DFT results

PBE0 run on zincblende zinc(II) sulfide in F-43m finished: mean atomic volume = 20 Å3/atom [experiment: volume = 20.51 Å³/atom (diffraction)]
PBE+D3 run on Ag8SiS6 in Pna21 (remark: it relaxed far from the starting structure) finished: mean atomic volume = 19 Å3/atom [experiment: volume = 19.59 Å³/atom (diffraction)]
AM05 run on blue vitriol (CuSO4·5H2O) finished: mean atomic volume = 9 Å3/atom [experiment: volume = 8.55 Å³/atom (295 K, diffraction)]
optB86b-vdW run on YGa2 in P6/mmm finished: mean atomic volume = 21 Å3/atom [experiment: volume = 21.10 Å³/atom (diffraction)]
r²SCAN+D4 run on SrIn2As2 in P63/mmc finished: mean atomic volume = 28 Å3/atom
rev-vdW-DF2 run on orthorhombic NaBaP3O9 in P212121 finished: mean atomic volume = 14 Å3/atom [experiment: volume = 14.02 Å³/atom (diffraction)]
r2SCAN run on triclinic copper(II) tungstate finished: mean atomic volume = 11 Å3/atom [experiment: volume = 11.02 Å³/atom (diffraction)]
revTPSS run on MnP-type platinum monosilicide finished: mean atomic volume = 15 Å3/atom [experiment: volume = 14.79 Å³/atom (diffraction)]
r²SCAN+D3 run on tetragonal LaAu2Ge2 in I4/mmm finished: mean atomic volume = 21 Å3/atom
HSE06+D3 run on geikielite (magnesium metatitanate) in R-3 finished: mean atomic volume = 10 Å3/atom [experiment: volume = 10.25 Å³/atom (diffraction)]
HSE06+D3 run on Cu (copper) finished: mean atomic volume = 11 Å3/atom [experiment: volume = 11.49 Å³/atom (180 K, diffraction)]
rev-vdW-DF2 run on B2 cobalt monoaluminide in Pm-3m finished: mean atomic volume = 11 Å3/atom
optB88-vdW run on trigonal BiTeI (bismuth telluride iodide) in P3m1 finished: mean atomic volume = 39 Å3/atom
r²SCAN0 run on triclinic BaPd(IO3)4 in P1 finished: mean atomic volume = 17 Å3/atom [experiment: volume = 16.60 Å³/atom (293 K, diffraction)]
MS2 run on NaCl-type sodium hydride finished: mean atomic volume = 14 Å3/atom [experiment: volume = 14.53 Å³/atom (diffraction)]
r2SCAN run on ZrSi2 in Cmcm finished: mean atomic volume = 17 Å3/atom [experiment: volume = 16.79 Å³/atom (diffraction)]
OFR2 run on Heusler Rh2MnGe in Fm-3m finished: mean atomic volume = 13 Å3/atom
PBE0 run on hexagonal Sc3In in P63/mmc finished: mean atomic volume = 23 Å3/atom [experiment: volume = 23.13 Å³/atom (diffraction)]
vdW-DF-cx run on In4Se3 in Pnnm finished: mean atomic volume = 27 Å3/atom
r²SCAN+D3 run on orthorhombic KV2O4(IO3)3 in Ima2 finished: mean atomic volume = 15 Å3/atom [experiment: volume = 15.30 Å³/atom (293 K, diffraction)]
optB86b-vdW run on BaH2 in Pnma finished: mean atomic volume = 18 Å3/atom [experiment: volume = 18.54 Å³/atom (diffraction)]
optB88-vdW run on monoclinic K2CuGa3Se6 in C2/c finished: mean atomic volume = 27 Å3/atom [experiment: volume = 26.18 Å³/atom (293 K, diffraction)]
B3LYP run on Cs3Cu2I5 in Pnma finished: mean atomic volume = 49 Å3/atom [experiment: volume = 42.57 Å³/atom (diffraction)]
vdW-DF-cx run on quartz-type gallium orthoarsenate finished: mean atomic volume = 14 Å3/atom [experiment: volume = 13.61 Å³/atom (173 K, diffraction)]
B3LYP run on cubic calcium zirconium oxide in Pm-3m finished: mean atomic volume = 14 Å3/atom [experiment: volume = 12.99 Å³/atom (diffraction)]
HSEsol run on AlB2-type MgB2 in P6/mmm finished: mean atomic volume = 9 Å3/atom [experiment: volume = 9.68 Å³/atom (diffraction)]
HSEsol run on CsCl-type caesium iodide finished: mean atomic volume = 47 Å3/atom [experiment: volume = 47.62 Å³/atom (diffraction)]
r2SCAN run on Rh (metallic rhodium) finished: mean atomic volume = 14 Å3/atom [experiment: volume = 13.75 Å³/atom (diffraction)]
LDA run on hexagonal Ti5Ge3 in P63/mcm finished: mean atomic volume = 15 Å3/atom [experiment: volume = 16.06 Å³/atom (diffraction)]
rev-vdW-DF2 run on cubic LaB6 (lanthanum hexaboride) in Pm-3m finished: mean atomic volume = 10 Å3/atom [experiment: volume = 10.26 Å³/atom (diffraction)]
PBE0 run on B2 ScAg finished: mean atomic volume = 20 Å3/atom [experiment: volume = 19.86 Å³/atom (diffraction)]
PBE+D3 run on rocksalt lithium bromide in Fm-3m finished: mean atomic volume = 19 Å3/atom [experiment: volume = 20.81 Å³/atom (diffraction)]